DFT results

According to DFT (PBEsol), InAlN2 [R3m] (-1.5% biaxial strain in the (0001) plane) has a (0001) out-of-plane strain of 0.774 %.
At the PBE+D4 level, zinc-blende GaAs [F-43m] (-3% biaxial strain in the (001) plane) shows a strain energy of 15.53 meV atom⁻¹ and an average in-plane stress (tensile positive) of -3.783 GPa.
Experimentally, SrS (Fm-3m) at ambient pressure has a bulk modulus of 58 GPa (powder). At the DFT (PBEsol) level, rock-salt SrS [Fm-3m] (at 8 GPa) shows a bulk modulus B of 86 GPa.
At the DFT (PBEsol) level, LiYTe₂ [R-3m, No. 166] shows an elastic constant C13 of 20.80 GPa, an elastic constant C33 of 56.96 GPa, an elastic constant C44 of 19.42 GPa, a ν_VRH of 0.247, a polycrystalline longitudinal elastic wave velocity vl of 3.526 km s⁻¹ and a transverse elastic wave velocity in the polycrystal of 2.045 km s⁻¹.
According to PBE+D3(BJ), 2H-SnS2 [P-3m1] has a minimum optical phonon frequency ω_min at the Γ point (imaginary modes negative) of 201.4 cm⁻¹.
According to DFT (PBEsol), BAl2P3 [P3m1] has a minimum optical phonon frequency ω_min at the Γ point (imaginary modes negative) of 87.81 cm⁻¹, a lattice thermal conductivity at 300 K, averaged over x, y and z of 28.64 W m⁻¹ K⁻¹, a κph(300 K) perpendicular to the c axis of 28.96 W m⁻¹ K⁻¹, a c-axis lattice thermal conductivity at 300 K of 28.00 W m⁻¹ K⁻¹ and a directionally averaged lattice thermal conductivity at 300 K without isotope scattering of 28.76 W m⁻¹ K⁻¹.
According to PET-OMAD-S (machine-learned potential), scheelite strontium tungstate has an elastic constant C44 of 30.10 GPa, a highest phonon frequency at q = 0 for the cell used in the calculation of 905.8 cm⁻¹, a ν_VRH of 0.310, a polycrystalline longitudinal elastic wave velocity vl of 4.138 km s⁻¹, a transverse elastic wave velocity in the polycrystal of 2.171 km s⁻¹ and a θD^el of 297.1 K.
According to DFT (PBEsol), niobium phosphide [I4₁md, No. 109] (at 6 GPa) has a volume strain εV of -2.809 %.
In the lab, YB2 (P6/mmm) at ambient pressure shows a band gap of 0 eV (metallic, no gap). According to BLYP, AlB2-type YB2 [P6/mmm] (at 12 GPa) has a calculated energy band gap of 0.0 eV.
According to DFT (PBEsol), TiCu₂Al [Fm-3m, No. 225] (at 16 GPa) has an elastic constant C44 of 142.8 GPa, a ν_VRH of 0.329, a polycrystalline longitudinal elastic wave velocity vl of 6.857 km s⁻¹, a transverse elastic wave velocity in the polycrystal of 3.464 km s⁻¹ and a θD^el of 503.5 K.
At the DFT (PBEsol) level, rocksalt calcium selenide (-3% biaxial strain in the (001) plane, other dimensions held) shows an average nearest-neighbor distance of 2.846 angstrom, a minimum first-shell coordination distance d_min of Se of 2.846 angstrom and a longest Se bond length in the first coordination shell of 2.934 angstrom.
At the DFT (PBE) level, Hg₃Sb₂ [P-3m1, No. 164] shows a calculated energy band gap of 0.0 eV.
According to GFN1-xTB (tight binding), boron nitride [P-6m2, No. 187] (started as WC type) has a DOS near EF (about ±0.2 eV) of 0.331 states/eV per atom, a Fermi-surface average of vF of 4.956 10⁵ m/s and a total energy per atom referenced to the zinc-blende (B3) structure of 2487 meV atom⁻¹.
According to r2SCAN meta-GGA, MgZnSe₂ [R-3m, No. 166] has a heat of formation of -1.0 eV atom⁻¹.
According to PET-OMAD-S (machine-learned potential), magnesium germanium nitride [R-3m, No. 166] (+1.6% uniaxial strain along [0001]) has a volume per atom of 10 Å^3/atom.
According to r2SCAN meta-GGA, W₂Mo [P-3m1, No. 164] has a 300 K lattice-scattering resistivity in the basal plane of 5.247 μΩ-cm, a c-axis electron-phonon resistivity at 300 K of 5.177 μΩ-cm, an electron-phonon coupling strength λ of 0.303 and an electron mean free path λ (300 K) of 16.48 nm.